Simulation summary

Compound; Symmetry; Case; Functional; Remark; Result; lab value
cubic Si; Ia3̄, No. 206; at 6 GPa; r2SCAN meta-GGA; -; volume per atom 17.3 Å³ per atom; Si (Ia-3) at ambient pressure: volume 18.26 Å³/atom (diffraction)
BeTe; F-43m; +0.75% shear strain between [110] and [001]; GGA-PBEsol; -; lowest optical phonon frequency at Γ (imaginary shown as negative) 470.0 cm-1; -
rhombohedral ZnAlPS; R3m, No. 160; (101̄0) biaxial strain, ε = -1%; GGA-PBEsol; -; calculated minimum vertical band gap 1.960 eV; -
B2 PdCu; Pm3̄m, No. 221; (111) biaxial strain, ε = -1.5%; r2SCAN meta-GGA; without LO-TO splitting; ω_max(Γ) 231 cm-1; -
zinc-blende CdSe; -; +1.5% strain applied along the [111] axis; SevenNet-0 (machine-learned potential); -; volume per atom 30.1 Å³ per atom; unstrained CdSe (P63mc): volume 28.05 Å³/atom (diffraction)
tetragonal Tl₂HgSiSe₄; I4̄2m, No. 121; -; r2SCAN meta-GGA; -; volume per atom 32.1 Å³ per atom; -
orthorhombic K₂MgBrClI₂; Immm, No. 71; -; r2SCAN+D4; -; low-frequency dielectric constant 7.9; -
ZrRhAg2; I4/mmm; -; SevenNet-l3i5 (machine-learned potential); -; "C44 46.60 GPa; Voigt-Reuss-Hill Poisson ratio ν_VRH 0.391; longitudinal acoustic velocity (polycrystalline average) 4.127 km s⁻¹; aggregate shear-wave velocity V_S 1.745 km s⁻¹; Debye temperature Θ_D from the average sound velocity 224.9 K"; -
monoclinic Mg₂TiO₄; C2/m, No. 12; -; r2SCAN meta-GGA; -; mean Ti-site bond distance (CN = 6) 1.991 angstrom; -
Ag2GeSTe2; Cmc21; -; r2SCAN meta-GGA; -; volume per atom 28.0 Å³ per atom; -
trigonal Mg₆Rh₂Pd; P3̄m1, No. 164; -; r2SCAN+SOC; -; calculated bandgap energy 0.00 eV; -
monoclinic Rb₂PdAsP; P2₁/m, No. 11; -; MACE-MPA-0 (machine-learned potential); -; "aggregate shear-wave velocity V_S 1.617 km s⁻¹; Debye temperature Θ_D from the average sound velocity 171.4 K"; -